formula & space group & method & remark & result & experiment \\
\hline
FeVO$_{4}$ & I4$_{1}$md & r2SCAN+U & - & formation energy per atom -1.98 eV atom⁻¹ & FeVO4 (P-1): formation enthalpy -277.72 kcal/mol (298 K) \\
AgCuS & Cmcm & AFQMC on cohesion (against r2SCAN+rVV10) & - & change in cohesive energy on going from DFT to auxiliary-field QMC -0.30 eV atom⁻¹ & - \\
MgAl$_{2}$O$_{4}$ spinel & Fd$\bar{3}$m & a learned potential, at 300 K with vibrations, on a structure that the potential relaxed and DFT didn't & - & MLIP atomic volume at room temperature with phonon contributions 9.45 Å^3/atom & volume 9.87 Å³/atom (diffraction) \\
BaCa2Ti2O7 & I4/mmm & HSE06 & - & computed lowest direct bandgap 3.54 eV & - \\
ErCoAl & Amm2 & r2SCAN+DMFT at 600 K with a fixed double counting & 4f levels left out & share of the density of states projected onto magnetic ions at the poorer gap edge in dynamical mean-field theory (0 if there is no gap or a wide band sets it) 0.00 % & - \\
CuS & F$\bar{4}$3m & r2SCAN+rVV10 & - & ρ 4.66 g/cm³; cohesive energy E$_{c}$ 3.88 eV atom⁻¹; Fermi-level density of states 0.807 per eV per atom & CuS (P63/mmc): cohesive energy 670.2 kJ/mol, or 3.473 eV per atom (298 K); CuS (covellite, P63/mmc): density 4.682 g/cm³ (298 K, X-ray density) \\
Na6CoBr8 & Fm-3m & r²SCAN & - & shear elastic modulus 12 GPa; modulus of elasticity 30 GPa & - \\
Ag2GeTeO6 & R3 & r²SCAN & - & formation energy per atom -1.03 eV atom⁻¹ & - \\